β-cristobalite SiO2 (I-42d), (110) surface, 5.3 Å film by HSEsol => calculated minimum direct energy gap 5.942 eV [lab value: bulk SiO2 (P42/mnm): optical gap = 8.75 eV (single crystal, 290 K, optical absorption threshold)]
SrHfSb2 (R-3m), neutral missing Hf atom, relative to the pure elements, supercell of 28 atoms by DFT-r2SCAN => formation energy 3.67 eV
SrCaSTe (R3m), (11-20)-oriented surface, t_film = 8.8 Å by PBE+D3(BJ) => ionization potential (IP) 4.39 eV
IrCoSi4 (R-3m) by DFT-PBEsol => E_form -0.55 eV per atom
tetragonal SrTiO3 (I4/mcm), (100) surface, 10.9 Å film by DFT (LDA) => specific surface energy 1.32 J/m2
MnP-type NiSi (Pnma), (001) surface, 11.0 Å film by DFT-PBEsol => ⟨dNN⟩ 2.259 Å, film thickness (nucleus to nucleus) 9.540 Å, shortest nearest-neighbor distance 2.224 Å
ScTaO4 (scandium tantalate) (I41md) by MACE-MPA-0 (machine-learned potential) => E_form -3.34 eV per atom
NbW3S4Se4 (P3m1) by SCAN => D(E) averaged from about 0.4 eV below to about 0.4 eV above EF 0.197 states/eV per atom